First-principles data

MACE-MPA-0 (machine-learned potential) run on Ga2SbTi2Y in P4mm, tetragonal, at 2 gigapascals finished: mean atomic volume = 20.7 Å3/atom
GGA-PBEsol run on NiAs-type MgTe in P63/mmc, +2% biaxial strain in the (10-10) plane finished: mean atomic volume = 26.4 Å3/atom [observed: unstrained MgTe (P63mc): volume = 32.42 Å³/atom (diffraction)]
MACE-MPA-0 (machine-learned potential) run on Nb2Te5 in Cmmm, orthorhombic finished: mean atomic volume = 35.6 Å3/atom
GGA-PBE run on AgAsO3 in C2/c, monoclinic finished: mean atomic volume = 15.9 Å3/atom [observed: AgAsO3 (Pca21): volume = 13.57 Å³/atom (diffraction)]
AM05 run on Mg2CdZnO4 in P4/mmm finished: mean atomic volume = 10.7 Å3/atom
LDA run on Ge2Si4W3 in Cm, monoclinic, +1.5% equibiaxial strain in (100) finished: mean atomic volume = 14.0 Å3/atom
PET-MAD-S 1.6 (machine-learned potential) run on GeSn in Fm-3m, cubic finished: mean atomic volume = 23.9 Å3/atom
PET-OMat-S (machine-learned potential) run on GeN4Sn2 in Pm, monoclinic finished: mean atomic volume = 15.4 Å3/atom
MACE-MPA-0 (machine-learned potential) run on O4SiSn in I4_1md, tetragonal finished: mean atomic volume = 10.3 Å3/atom
GGA-PBEsol run on beta-quartz GeO2 in P6_222, hexagonal finished: mean atomic volume = 16.7 Å3/atom [observed: GeO2 (P42/mnm): volume = 9.23 Å³/atom (diffraction)]
GGA-PBE run on Li2P2S3Te3 in Cm, monoclinic finished: mean atomic volume = 29.4 Å3/atom
GGA-PBEsol run on WC-type NNb, +0.75% equibiaxial strain in (0001) finished: mean atomic volume = 10.8 Å3/atom [observed: unstrained NNb (P-6m2): volume = 10.44 Å³/atom (diffraction)]
GFN1-xTB (tight binding) run on zinc-blende GeSi finished: mean atomic volume = 23.1 Å3/atom
rev-vdW-DF2 run on OPb in Pmn2_1, orthorhombic, +0.8% equibiaxial strain in (010) finished: mean atomic volume = 19.3 Å3/atom [observed: unstrained OPb (P4/nmm): volume = 19.63 Å³/atom (78 K, diffraction)]
r²SCAN run on CHf in P6_3mc, hexagonal finished: mean atomic volume = 15.6 Å3/atom
PET-OMAD-S+D3(BJ) (machine-learned potential) run on As3Ga2In4Sb3 in C2, monoclinic finished: mean atomic volume = 28.2 Å3/atom
rigid-ion Morse (force field) run on GeO6Si2 in C2, monoclinic finished: mean atomic volume = 13.7 Å3/atom
MACE-MPA-0 (machine-learned potential) run on FeRuS4 in P2/m, monoclinic finished: mean atomic volume = 14.7 Å3/atom
RPBE run on CTiW in P3m1, trigonal finished: mean atomic volume = 12.8 Å3/atom
GGA-PBEsol run on K2N2O3S3 in Pm, monoclinic finished: mean atomic volume = 20.3 Å3/atom
LDA run on β-N4Sn3 finished: mean atomic volume = 15.9 Å3/atom
CHGNet 0.3.0 (machine-learned potential) run on Au3Pd in P-6m2, hexagonal finished: mean atomic volume = 17.4 Å3/atom
CHGNet 0.3.0 (machine-learned potential) run on NbO8Ti2W in Immm, orthorhombic, ε_[100] = +4.5%, uniaxial finished: mean atomic volume = 11.6 Å3/atom
revPBE run on Al5As2Sb3 in I-4m2, tetragonal finished: mean atomic volume = 28.2 Å3/atom